1. InAlN2 in P3m1, -0.8% uniaxial strain along [1-100]: DFT-r2SCAN theoretical E$_g$ 1.3 eV [experimental value: Al0.5In0.5N (alloy, wurtzite, P63mc): optical gap 2.56 eV (film, sputtered on sapphire, degenerate n-type 10^20-10^21 cm-3, Burstein-Moss shifted)]
2. Be3CdZn3Se7 in R3m: vdW-DF3-opt2 (remark: doubtful: it includes the strain energy of another functional's geometry) formation energy per atom -0.7 eV per atom
3. Al$_2$Ga$_2$N$_2$AsSb in Pmm2: DFT-PBEsol density of states within about 0.4 eV of the Fermi energy 0.177 states/eV per atom, maximum zone-centre phonon frequency ω$_{max}$ of the modelled cell 758.8 cm-1
4. MgHg4SSeTe3 in Cm: PET-MAD-S 1.6+D3(BJ) (machine-learned potential) (remark: without LO-TO splitting) top zone-centre optical mode 314 cm-1
5. TiNi$_2$Si in Fm-3m: DFT-HSE06 C44 95.31 GPa, polycrystalline Poisson's ratio ν (Hill average) 0.388
6. RuGe$_2$ in C2/m, +1% uniaxial strain along [100], other dimensions held: PET-MAD-S 1.6 (machine-learned potential) (remark: without LO-TO splitting) top zone-centre optical mode 305 cm-1
7. RbLiGa2S4 in I-4, +1% biaxial strain in the (100) plane: DFT-HSE06 c-axis lattice parameter 9.217 angstrom, D$_{calc}$ 3.073 g/cc, mean nearest-neighbour (NN) spacing 2.442 angstrom, shortest Ga–X distance (X in the first shell) 2.281 angstrom, maximum distance from Ga to its first-shell neighbors 2.329 angstrom, lattice strain perpendicular to the (100) planes -0.783 %
8. PdPtGe in P63mc: DFT-PBEsol (remark: without LO-TO splitting) top zone-centre optical mode 233 cm-1
9. Hf$_2$Nb$_3$V$_3$S$_{12}$ in P1: LAK theoretical E$_g$ 0.8 eV
10. LuGa$_4$AlP$_6$ in P3m1: DFT-r2SCAN D$_{calc}$ 4.269 g/cc, mean nearest-neighbour (NN) spacing 2.385 angstrom, lattice constant a 3.909 angstrom, c-axis lattice parameter 19.60 angstrom, average distance from the Lu site to its 4 nearest neighbors 2.597 angstrom
11. Ba$_2$SrTl$_3$S$_3$Cl$_3$ in Cm: DFT-HSE06 theoretical E$_g$ 3.4 eV
12. wolframite-type MgWO4 in P2/c, +3.38% shear strain between [100] and [010]: r²SCAN+D3(BJ) (remark: without LO-TO splitting) top zone-centre optical mode 928 cm-1 [experimental value: unstrained MgWO4 (P2/c): highest zone-centre phonon 917 cm⁻¹ (Raman spectroscopy)]
13. Cd$_5$ZnSeS$_3$Te$_2$ in Cm, -2% biaxial strain in the (010) plane: PET-OMAD-S (machine-learned potential) frequency of the lowest Γ-point optical mode (negative values denote imaginary frequencies) 28.28 cm-1
14. ZrTa in P4/nmm, on the lattice of ZrMo: DFT-PBEsol theoretical E$_g$ 0.0 eV
15. BaSrBiSbO$_6$ in Cm: DFT-HSE06 average bond length from Ba to its 5 closest atoms 2.742 angstrom, average bond length from Sr to its 5 closest atoms 2.612 angstrom
16. silicon disulfide (SiS$_2$) in Fdd2: DFT-r2SCAN formation energy per atom -0.8 eV per atom [experimental value: SiS2 (Ibam): formation enthalpy -250.6 kJ/mol (298 K)]